First-principles data

| compound | symmetry | system | functional | remark | result | observed |
|---|---|---|---|---|---|---|
| InGa3PAs3 | Pmm2 | Be substituting for Ga (next to 3 As and 1 P), 1 in 12 | HSE06 | - | theoretical largest spacing between adjacent energy levels near the Fermi level 1.370 eV; theoretical occupied-unoccupied gap 0.000 eV | - |
| Ga₃Al₂BAs₆ | P1 | mercury at the aluminum position (site 1 of 2), 1 of 4 replaced | HSE06 | - | theoretical largest spacing between adjacent energy levels near the Fermi level 0.558 eV; theoretical occupied-unoccupied gap 0.000 eV | - |
| BiN₉ | P-1 | neutral nitrogen vacancy (site 9 of 9), calculated in a cell of 40 atoms | HSE06+D3(BJ) | - | theoretical largest spacing between adjacent energy levels near the Fermi level 2.044 eV; theoretical occupied-unoccupied gap 0.845 eV; total magnetic moment per cell 1 μB; largest local spin magnetic moment μ_spin 0.193 μB | - |
| Cd₃PI₃ | Pm | mercury at the cadmium position (site 2 of 3), 1 of 12 replaced | HSE06 | - | theoretical largest spacing between adjacent energy levels near the Fermi level 2.168 eV; theoretical occupied-unoccupied gap 2.168 eV | - |
| Sr₂CaMoO₆ | P2₁/c | vanadium at the molybdenum position, 1 of 4 replaced | r2SCAN+D3(BJ)-ATM | - | theoretical largest spacing between adjacent energy levels near the Fermi level 2.239 eV; theoretical occupied-unoccupied gap 0.197 eV | undoped Sr2CaMoO6 (P21/c): band gap = 2.7 eV (powder, diffuse reflectance) |
| Sr₃TiO₅ | I4/mcm | - | DD-r2SCANH | - | theoretical largest spacing between adjacent energy levels near the Fermi level 5.764 eV; theoretical occupied-unoccupied gap 5.764 eV | - |
| LaCuCdAs2 | P3m1 | - | HSE06 | - | theoretical largest spacing between adjacent energy levels near the Fermi level 0.637 eV; theoretical occupied-unoccupied gap 0.637 eV | - |
| CdZn₅S₄Se₂ | Pm | - | HSE06 | - | theoretical largest spacing between adjacent energy levels near the Fermi level 2.655 eV; theoretical occupied-unoccupied gap 2.655 eV | - |
| BeAl2Te4 | I-4 | neutral Xe interstitial, 35-atom cell | HSE06 | - | theoretical largest spacing between adjacent energy levels near the Fermi level 1.449 eV; theoretical occupied-unoccupied gap 1.449 eV | - |
| Ca₂PdH₄ | I4/mmm | - | r2SCAN | - | theoretical largest spacing between adjacent energy levels near the Fermi level 0.482 eV; theoretical occupied-unoccupied gap 0.482 eV | - |
| PtSSe | - | iodine at the selenium position in a sheet, 1 of 12 replaced | AM05 | - | theoretical largest spacing between adjacent energy levels near the Fermi level 1.272 eV | - |
| SnHfSi2O7 | C2 | Ge substituting for Si, 25% Ge | GW (G0W0@PBEsol) | doubtful: the cells may differ in a second way, such as a distortion that only some of them made, so their differences needn't come from the stated change | theoretical largest spacing between adjacent energy levels near the Fermi level 4.676 eV; theoretical occupied-unoccupied gap 4.676 eV | - |
| SrCu₂O₂ | I4₁/amd | - | LDA | - | theoretical largest spacing between adjacent energy levels near the Fermi level 1.832 eV; theoretical occupied-unoccupied gap 1.832 eV | band gap = 3.3 eV (298 K) |
| CsCr₅S₈ | C2/m | - | PBEsol0 | not the ground state | theoretical largest spacing between adjacent energy levels near the Fermi level 2.197 eV; theoretical occupied-unoccupied gap 2.197 eV; largest local spin magnetic moment μ_spin 3.096 μB | - |
| Ba₂CaMoO₆ | C2/m | neutral oxygen vacancy (5-fold site), calculated in a cell of 30 atoms | HSE06 | doubtful: a hybrid seldom loses a moment, so this one has probably kept a false state from its start | theoretical largest spacing between adjacent energy levels near the Fermi level 2.663 eV; theoretical occupied-unoccupied gap 0.000 eV; total magnetic moment per cell 0.000 μB; largest local spin magnetic moment μ_spin 0.527 μB | - |
| rhombohedral YOCl | - | - | TASK | - | theoretical largest spacing between adjacent energy levels near the Fermi level 5.853 eV; theoretical occupied-unoccupied gap 5.853 eV | - |
| Mn₂CuAs₂O₈ | P-1 | neutral oxygen vacancy (site 4 of 4), calculated in a cell of 26 atoms | PBE0-1/3 | doubtful | theoretical largest spacing between adjacent energy levels near the Fermi level 4.633 eV | - |
| AuCoS₂ | R-3m | nickel at the cobalt position, 1 of 7 replaced | HSE06 | - | theoretical largest spacing between adjacent energy levels near the Fermi level 1.037 eV; theoretical occupied-unoccupied gap 0.000 eV; total magnetic moment per cell 1 μB; largest local spin magnetic moment μ_spin 1.059 μB | - |
| BaZrN₂ | I-42d | - | DSH | - | theoretical largest spacing between adjacent energy levels near the Fermi level 3.362 eV; theoretical occupied-unoccupied gap 3.362 eV | BaZrN2 (P4/nmm): band gap = 1.97 eV (polycrystal, optical absorption edge) |
| MgBeCd₂Te₄ | Cm | neutral cadmium vacancy (site 2 of 2), calculated in a cell of 48 atoms | PBEsol | doubtful: it relaxed to a cell whose proportions differ from the given one's by over 8% | theoretical largest spacing between adjacent energy levels near the Fermi level 1.331 eV; theoretical occupied-unoccupied gap 0.000 eV | - |
| CsTe | Pbam | phosphorus at the tellurium position, 1 of 16 replaced | HSE06 | - | theoretical largest spacing between adjacent energy levels near the Fermi level 1.065 eV; theoretical occupied-unoccupied gap 1.065 eV; total magnetic moment per cell 1 μB; largest local spin magnetic moment μ_spin 0.425 μB | - |
| beta-PbO2 | P42/mnm | - | PBE0-1/3 | doubtful | theoretical largest spacing between adjacent energy levels near the Fermi level 1.535 eV; theoretical occupied-unoccupied gap 1.535 eV | optical gap = 1.7 eV (β) |
| Cd₃ZnS₂Te₂ | Pm | - | r2SCAN | - | theoretical largest spacing between adjacent energy levels near the Fermi level 0.980 eV; theoretical occupied-unoccupied gap 0.980 eV | - |
| Si2Se | - | sheet | r2SCAN | - | theoretical largest spacing between adjacent energy levels near the Fermi level 0.266 eV; theoretical occupied-unoccupied gap 0.266 eV | - |
| Rb₂Zn₃O₄ | C2/c | neutral oxygen vacancy (site 1 of 2), calculated in a cell of 36 atoms | HSE06 | - | theoretical largest spacing between adjacent energy levels near the Fermi level 2.647 eV; theoretical occupied-unoccupied gap 2.647 eV | - |
| In₅AlP₄As₂ | Pm | neutral phosphorus-on-arsenic antisite (next to 2 Al and 2 In), calculated in a cell of 24 atoms | HSE06 | - | theoretical largest spacing between adjacent energy levels near the Fermi level 1.329 eV; theoretical occupied-unoccupied gap 1.329 eV | - |
| NaP₂SbS₆ | P2₁ | arsenic at the phosphorus position (site 1 of 2), 1 of 8 replaced | HSE06 | - | theoretical largest spacing between adjacent energy levels near the Fermi level 3.079 eV; theoretical occupied-unoccupied gap 3.079 eV | - |
| orthorhombic perovskite SrHfO₃ | Pnma | vanadium at the strontium position, 1 of 8 replaced | GW (G0W0@HSE06) | - | theoretical largest spacing between adjacent energy levels near the Fermi level 3.755 eV; theoretical occupied-unoccupied gap 3.755 eV | SrHfO3 (Pnma): band gap = 6.1 eV (film, spectroscopic ellipsometry) |
| MgZn₂S₃ | Pmn2₁ | phosphorus at the sulfur position (next to 1 Mg and 3 Zn), 1 of 12 replaced | HSE06 | - | theoretical largest spacing between adjacent energy levels near the Fermi level 2.005 eV; theoretical occupied-unoccupied gap 0.709 eV; total magnetic moment per cell 1 μB; largest local spin magnetic moment μ_spin 0.403 μB | - |
| Sr₂ZnTeO₆ | C2/m | - | HSE06 | - | theoretical largest spacing between adjacent energy levels near the Fermi level 3.591 eV; theoretical occupied-unoccupied gap 3.591 eV | band gap = 4.14 eV (powder, 298 K, diffuse reflectance) |
| GaAl₆P₇ | R3 | - | PBEsol+SOC | - | theoretical largest spacing between adjacent energy levels near the Fermi level 1.441 eV; theoretical occupied-unoccupied gap 1.441 eV | - |
| Ba₂BiTaO₆ | R-3 | iridium at the bismuth position, 1 of 4 replaced | r2SCAN | - | theoretical largest spacing between adjacent energy levels near the Fermi level 1.628 eV; theoretical occupied-unoccupied gap 1.628 eV | Ba2BiTaO6 (R-3): band gap = 3.2 eV (film, 40 nm, optical absorption) |